compound; symmetry; system; functional; remark; result; expt.
RbLaGe2O6; P4/mmm, No. 123; constrained to the RbLaSn2O6 lattice; PBE; -; density of states within about 0.2 eV of the Fermi level 0.102 states/eV per atom; -
PbHgTe2; R-3m; at 1 GPa; revTPSS; -; "density of states within about 0.2 eV of the Fermi level 0.340 states/eV per atom; mean Fermi velocity 6.400 10⁵ m/s"; -
Y2CoIn8; P4/mmm; -; PBE; -; volume 23.6 Å³ per atom; -
InGaAlAs3; P3m1, No. 156; -; PBE; doubtful; "elastic constant C44 29.55 GPa; Poisson's ratio (Hill average) 0.262; Vickers hardness (empirical estimate) 4.723 GPa; longitudinal speed of sound in a polycrystal 4.548 km/s; transverse speed of sound in a polycrystal 2.581 km/s; elastic Debye temperature 289.4 K"; -
PbTiSe3; Amm2, No. 38; -; MACE-MPA-0 (machine-learned potential); without LO-TO splitting; highest zone-center phonon frequency 236 cm⁻¹; -
spinel MnRh2O4; -; [001]–[110] shear strain: +6.75%; PBE; doubtful; hole mass (harmonic mean over directions) 3.134 m_e; -
ordered Ba0.5Ca0.5TiO3; Fm-3m, No. 225; biaxially strained by +3% in the (110) plane, cell otherwise fixed; rigid-ion Morse (force field); without LO-TO splitting; highest zone-center phonon frequency 772 cm⁻¹; -
InGa5P6; Cm; +1.5% biaxial strain in the (001) plane; PET-OMat-S+D3(BJ) (machine-learned potential); -; "energy relative to the unstrained cell 3.699 meV/atom; mean in-plane stress, positive in tension 1.848 GPa"; -
gallium monophosphide; F-43m, No. 216; constrained to the GaAs lattice; PBEsol+D3(BJ); without LO-TO splitting; highest zone-center phonon frequency 318 cm⁻¹; unstrained GaP (zinc blende, F-43m): highest zone-centre phonon 367 cm⁻¹ (Raman spectroscopy)
PbGeSeTe; P4/mmm, No. 123; -; PBEsol; -; "shear modulus (Hill average) 32.01 GPa; Young's modulus (Hill average) 79.14 GPa; elastic constant C11 87.98 GPa; elastic constant C12 52.09 GPa; elastic constant C13 5.53 GPa; elastic constant C33 148.1 GPa"; -
WSeTe; -; freestanding sheet, εxx = +1%, other strain components zero, x ∥ shortest lattice vector; PBEsol; -; "mean distance to the nearest neighbour 2.583 Å; height between the outermost atoms 3.756 Å; shortest distance from W to its first shell of neighbours 2.520 Å; longest distance from W to its first shell of neighbours 2.716 Å"; -
YLuO3; R-3c, No. 167; -; PBE; -; hole mass (harmonic mean over directions) 0.785 m_e; -